[HSE06@PBE] Rb5AgTe3 in P-62m, at 1 GPa: computed band gap = 1.8 eV
[GW (G0W0@PBE)] tetragonal BaTiO3 in P4mm, -2.4% biaxial strain in the (001) plane: computed band gap = 3.5 eV; vs lab value: unstrained BaTiO3 (perovskite, P4mm): band gap = 3.3 eV (approximate)
[PBE] Li2VNbO6 in P4/m: computed band gap = 0.7 eV
[LDA+U] ZrSiO4 (zirconium silicate) in P2/c, constrained to the ZrTiO4 lattice: computed band gap = 3.2 eV; vs lab value: unstrained ZrSiO4 (body-centred tetragonal, I41/amd): band gap = 6.5 eV (approximate experimental value)
[HSE06@PBE] wurtzite cadmium telluride: computed band gap = 1.3 eV; vs lab value: CdTe (P63mc): band gap = 1.47 eV (film, UV-Vis absorption)
[HSE06] Sr2SnTiO6 in I4/m: computed band gap = 4.7 eV
[LDA] PtSTe in P3m1: computed band gap = 0.0 eV
[HSE06] α-copper indium diselenide, +0.8% [110] uniaxial strain: computed band gap = 0.7 eV; vs lab value: unstrained CuInSe2 (I-42d): band gap = 1.0 eV
[PBE] ScLuAl2O6 in P-3m1, under 5 GPa: computed band gap = 4.3 eV
[rVV10] Pb2CoHgO4 in P4/mmm: computed band gap = 0.0 eV
[HSE06] ordered Ga0.5Al0.5N in P3m1, P3m1 ordering, 33% unlike pairs: computed band gap = 3.9 eV
[HSE06@PBE] w-BN in P63mc, +1% biaxial strain in the (11-20) plane: computed band gap = 6.5 eV; vs lab value: unstrained BN (hexagonal, P63/mmc): band gap = 6.4 eV (approximate)
[PBEsol] Pb2Si3C3Sn2 in R3m, under 8 GPa: computed band gap = 0.0 eV
[revPBE] In3GaAl2N6 in Cm, -3% [100] uniaxial strain: computed band gap = 0.7 eV
[r2SCAN+rVV10] CdGa2Sb2 in Cmmm, constrained to the CdGa2Bi2 lattice: computed band gap = 0.0 eV
[HSE06@PBE] ZnO (zinc oxide) in P42/mnm, +1% equibiaxial strain in (001), other strain components zero: computed band gap = 2.4 eV; vs lab value: unstrained ZnO (P63mc): band gap = 3.2 eV (300 K)